First-principles data

compound  space group  case  functional  remark  result  experiment
PbSe$_2$Zn  No. 156  -  optB88-vdW  -  cell volume per atom 31.2 A^3/atom  -
GeHfO$_4$  No. 113  -  DFT (PBEsol)  -  ρ 8.018 g/cm^3; average nearest-neighbor distance 1.934 Å; lattice parameter a 4.615 Å; unit-cell parameter c 6.130 Å; mean Ge-site bond distance (CN = 6) 1.923 Å  -
Si$_4$TaZr  No. 38  -  SCAN  -  theoretical band gap 0.00 eV  -
Hf$_2$KLaO$_6$  No. 25  -  DFT-LDA  -  cell volume per atom 13.3 A^3/atom  -
BiGeS$_4$Sb  -  atomically thin sheet, +1% in-plane biaxial strain  DFT (PBE)  doubtful  IP 5.79 eV  -
Hf2S  P63/mmc  -2.4% biaxial strain in the (0001) plane, other dimensions held  DFT (PBE)  -  theoretical band gap 0.00 eV  -
CdO  Fm-3m  -  HSEsol  -  theoretical direct band gap 1.919 eV  smallest direct gap = 2.29 eV (polycrystal, optical, degenerate n-type, annealed at 1000 C, Burstein-shifted, photocurrent spectroscopy)
MnFePtNi  Pmmm  +1.6% uniaxial strain along [100]  r2SCAN meta-GGA  -  net magnetization 2.02 μB per atom  -
In$_7$Te$_{10}$  No. 155  -  PET-MAD-S 1.6 (machine-learned potential)  -  cell volume per atom 37.4 A^3/atom  volume = 35.52 Å³/atom (diffraction)
Ge$_5$Sn$_7$  No. 156  -  DFT (PBE)  -  B$_0$ 43 GPa  -
BrHg$_2$P  No. 160  +3% equibiaxial strain in (0001)  PBE+D3(BJ)  -  lattice parameter a 4.459 Å; unit-cell parameter c 21.62 Å; ρ 6.852 g/cm^3; average nearest-neighbor distance 2.600 Å; shortest P–X distance (X in the first shell) 2.437 Å; maximum first-shell bond length around phosphorus 2.579 Å  -
tetragonal O$_3$PbTi  -  +1.6% uniaxial deformation along [110]  DFT (PBEsol)  -  avg. transverse strain ε$_T$ -0.981 %  -